Computed values

Cd5S2SeTe2 [I-4m2]; r²SCAN; volume: 29.8 A^3/atom
Al2C2Sr [No. 164], (0001) biaxial strain, ε = +0.5%; LAK; volume: 14.4 A^3/atom
CHf2N4 [No. 164]; GGA-PBEsol; volume: 12.1 A^3/atom
N3Y4 [No. 139]; r2SCAN+SOC; volume: 17.0 A^3/atom
CdHgSe2 [No. 8], (001) biaxial strain, ε = -1.5%; Stillinger-Weber (force field); volume: 27.4 A^3/atom
Ba2O6PbSn [No. 12], under uniaxial strain of -1% in the [100] direction; r²SCAN; volume: 14.9 A^3/atom
alpha-O3W [No. 130], (001) biaxial strain, ε = +1%; GGA-PBEsol; volume: 13.8 A^3/atom [measured: unstrained O3W (P4/ncc): volume = 13.74 Å³/atom (diffraction)]
Cd5Mg2S7 [No. 160]; PBEsol+D3(BJ); volume: 23.7 A^3/atom
HfZr2 [No. 191]; PET-OMat-S (machine-learned potential); volume: 22.8 A^3/atom
As4Ga3In [No. 25]; AM05; volume: 24.6 A^3/atom
Br4InRb2Tl [No. 10]; optB88-vdW; volume: 39.1 A^3/atom
W2MoRu [Fm-3m]; r²SCAN; volume: 15.3 A^3/atom
Mg4S2SeTe [No. 8]; GGA-PBEsol; volume: 25.8 A^3/atom
C3VZr2 [No. 123]; PET-OMat-S (machine-learned potential); volume: 11.8 A^3/atom
Al5Ru [No. 47]; optPBE-vdW; volume: 15.4 A^3/atom
CrP2 [No. 194]; PET-OMat-S (machine-learned potential); volume: 14.5 A^3/atom
Si5Sn [No. 12]; GFN1-xTB (tight binding); volume: 23.4 A^3/atom
Tl4BiSb3 [I4/mmm]; rVV10; volume: 31.5 A^3/atom
Co4NiPdY6 [No. 139], under uniaxial strain of -1.2% in the [100] direction; GGA-PBEsol; volume: 18.5 A^3/atom
1T-NbSe2 [No. 164], under uniaxial strain of -0.75% in the [1-100] direction; HSE06+D3(BJ); volume: 19.8 A^3/atom [measured: unstrained NbSe2 (P-6m2): volume = 21.56 Å³/atom (diffraction)]
CsF6Sb [No. 225]; GGA-PBEsol; volume: 28.5 A^3/atom [measured: CsF6Sb (R-3): volume = 18.62 Å³/atom (diffraction)]
CoMnNi4 [No. 25], under an applied pressure of 5 GPa; PET-OMat-S (machine-learned potential); volume: 10.5 A^3/atom
NbNiSi2 [No. 129]; HSE12s (remark: doubtful); volume: 13.6 A^3/atom
Al3PO7 [R3m]; r²SCAN; volume: 10.1 A^3/atom